Computed values

MS2 run on D022 NbAl3 (I4/mmm) finished: lattice constant a = 3.830 Å, lattice constant c = 8.593 Å; vs measured: a = 3.841, c = 8.609 Å (D0_22)
DFT-PBE run on Cs2CuCl4 (Pnma) finished: lattice constant a = 10.077 Å, lattice constant b = 7.806 Å, lattice constant c = 12.525 Å; vs measured: a = 9.769, b = 7.607, c = 12.381 Å (diffraction, on the paper's own axes)
revTPSS run on Heusler InMnCu2 finished: lattice constant a = 6.092 Å; vs measured: a = 6.187 Å (Cu2MnAl type)
r2SCAN+D3 run on tantalum nickel sulfide (Cmcm) finished: lattice constant a = 3.413 Å, lattice constant b = 12.148 Å, lattice constant c = 15.099 Å; vs measured: a = 3.415, b = 12.146, c = 15.097 Å (orthorhombic, earlier experimental structure determination, on the paper's own axes)
B3LYP run on sodalite-type WAl6Ca4O16 (I-43m) finished: lattice constant a = 9.420 Å; vs measured: a = 9.29 Å (diffraction)
optB88-vdW run on Pb2VO2(SeO3)2Cl (P21) finished: lattice constant a = 8.367 Å, lattice constant b = 5.335 Å, lattice constant c = 10.704 Å, cell angle β = 111.46 degrees; vs measured: a = 8.333, b = 5.317, c = 10.71 Å (single crystal, 293 K, single-crystal X-ray diffraction, on the paper's own axes)
r2SCAN+U run on Mn2SiO4 (Pnma) finished: lattice constant a = 10.587 Å, lattice constant b = 6.272 Å, lattice constant c = 4.903 Å; vs measured: a = 10.601 Å (polycrystal, X-ray diffraction, on the paper's own axes)
DFT-PBE run on Cd2EuP2 (P-3m1) finished: lattice constant a = 4.359 Å, lattice constant c = 7.091 Å; vs measured: a = 4.324, c = 7.179 Å (powder X-ray diffraction)